Computed values

PtSe (P4_2/mmc) (non-spin-polarized) was studied in r2SCAN+rVV10, where its atomic volume equals 21.4 Å^3/atom.

Within r2SCAN, MgCuAl4 (Cmcm) is found to have an atomic volume of 16.7 Å^3/atom.

Within r2SCAN, GeIrO4 (P-42_1m) is found to have an atomic volume of 10.0 Å^3/atom.

As measured, HfCo3B2 (P6/mmm) has a volume of 10.27 Å³/atom (diffraction). HfCo3B2 (P6/mmm) was studied in r2SCAN, where its atomic volume equals 10.0 Å^3/atom.